Simulation summary

revPBE gives V₃CrO₈ (Cmmm) a calculated band gap Eg of 0.00 eV. HSE06 hybrid DFT predicts that Li2FeCoO4 (P2/m) has a net magnetization of 0.62 Bohr magnetons per atom. GGA-PBEsol predicts that Mn₃Co₃GaGe (P4mm) (-1% uniaxial strain along [001]) has a D(E) averaged from about 0.2 eV below to about 0.2 eV above EF of 0.875 states/eV per atom, a spin polarization near the Fermi level of 6.48 %, a maximum site-projected spin moment of 2.236 μ_B, an elastic strain energy of 0.144 meV/atom and a uniaxial stress σ (positive in tension) of -0.337 GPa. GGA-PBE predicts that LuGaGe (P6̄m2) has a D(E) averaged from about 0.2 eV below to about 0.2 eV above EF of 0.296 states/eV per atom and a mean carrier speed at the Fermi energy of 6.341 10⁵ m/s. TPSS predicts that W₇Mo (P4̄m2) has a D(E) averaged from about 0.2 eV below to about 0.2 eV above EF of 0.334 states/eV per atom. GGA-PBE predicts that PtSn4 (Ccce) has a calculated band gap Eg of 0.00 eV. Experimentally, it has a band gap of 0 eV (orthorhombic PtSn4 type, metallic, no gap). HSE06 hybrid DFT gives ZrTiO₄ (zirconium titanate) (Cmmm) (+1% biaxial strain in the (001) plane) a calculated direct gap Eg,dir of 3.756 eV. When unstrained ZrTiO4 (alloy, Pbcn) is measured, the band gap is 3.65 eV (diffuse reflectance at room temperature). DFT-LDA predicts that Bi₂IrCoO₆ (P4mm) has a D(E) averaged from about 0.2 eV below to about 0.2 eV above EF of 0.637 states/eV per atom, a spin polarization near the Fermi level of -51.53 % and a maximum site-projected spin moment of 1.534 μ_B. GGA-PBEsol predicts that MoCoGe (P-62m) has a ΔHf of -0.17 eV per atom. PBE+D3(BJ) predicts that Re₂S₃Se (Pm) (on the lattice of W2S3Se) has a D(E) averaged from about 0.4 eV below to about 0.4 eV above EF of 0.402 states/eV per atom. GGA-PBEsol predicts that TiAuCu₂ (P4/mmm) has a ΔHf of -0.11 eV per atom. TPSS gives CaF2-type nickel disilicide a D(E) averaged from about 0.2 eV below to about 0.2 eV above EF of 0.304 states/eV per atom and a mean carrier speed at the Fermi energy of 6.513 10⁵ m/s. GGA-PBE gives Na₃Mn₄Ge₄ (I4̄3m) a maximum site-projected spin moment of 2.840 μ_B. GGA-PBEsol gives TaTiC₂ (P4/mmm) a B0 of 309 GPa. PBE+D3(BJ) gives Pb₂CGe (P6₃mc) a D(E) averaged from about 0.2 eV below to about 0.2 eV above EF of 0.376 states/eV per atom. PBE+D3(BJ) gives rock-salt caesium hydride (Fm3̄m) a cell volume per atom of 32.2 Å^3/atom. Measurements on CsH (Fm-3m) find a volume of 32.40 Å³/atom (diffraction).